First-principles data

* skutterudite iridium triantimonide: r²SCAN+rVV10 volume 25.1 Å³ per atom [observed: volume = 24.76 Å³/atom (diffraction)]
* CaIrO3 in Cmcm: rev-vdW-DF2 volume 11.3 Å³ per atom [observed: volume = 11.31 Å³/atom (205 K, diffraction)]
* BiCu3S3 in P212121, orthorhombic: rVV10 volume 19.8 Å³ per atom [observed: volume = 19.26 Å³/atom (diffraction)]
* rutile tin(IV) oxide: B3LYP volume 12.3 Å³ per atom [observed: volume = 11.92 Å³/atom (diffraction)]
* rock-salt rubidium chloride in Fm-3m, cubic: r²SCAN+rVV10, at 300 K with vibrations volume 36.1 Å³ per atom [observed: volume = 35.60 Å³/atom (diffraction)]
* BiO12Pb3V3 in Cc, monoclinic: PBE+D3 volume 16.6 Å³ per atom
* D024 HfPd3 in P63/mmc: optB88-vdW volume 16.1 Å³ per atom [observed: volume = 15.57 Å³/atom (diffraction)]
* Ca10Ge16B6O51 in Pba2: optB88-vdW volume 11.5 Å³ per atom
* CdI2-type MgI2 in P-3m1: r²SCAN0 volume 36.0 Å³ per atom [observed: volume = 34.18 Å³/atom (150 K, diffraction)]
* rock-salt YN in Fm-3m: HSE06 volume 14.6 Å³ per atom [observed: volume = 14.50 Å³/atom (diffraction)]
* spinel CdS4Tm2: AM05 volume 24.1 Å³ per atom
* Ni (nickel): rVV10 volume 11.1 Å³ per atom [observed: volume = 10.94 Å³/atom (diffraction)]
* LaCoGe3 in I4mm: BLYP volume 20.2 Å³ per atom [observed: volume = 18.67 Å³/atom (diffraction)]
* MgSe4SnSr in Fdd2, orthorhombic: r²SCAN volume 29.2 Å³ per atom [observed: volume = 28.47 Å³/atom (293 K, diffraction)]
* Al2W3O12 in Pbcn: PBEsol, at 300 K with vibrations, on the crystal relaxed again in that volume 15.6 Å³ per atom
* C1b MnNiSb: HSEsol volume 16.8 Å³ per atom [observed: volume = 17.23 Å³/atom (diffraction)]